Calculated properties

When Zn₄SbB₃O₁₀ (Cm) (under uniaxial strain of +3% in the [100] direction) is calculated with HSE06@PBE, the calculated direct band gap is 4.183 eV.
When rock-salt NaCl (Fm-3m) is calculated with DFT-PBE, the volume per atom is 23.1 Å3/atom. When NaCl (Fm-3m) is measured, the volume is 22.43 Å³/atom (diffraction).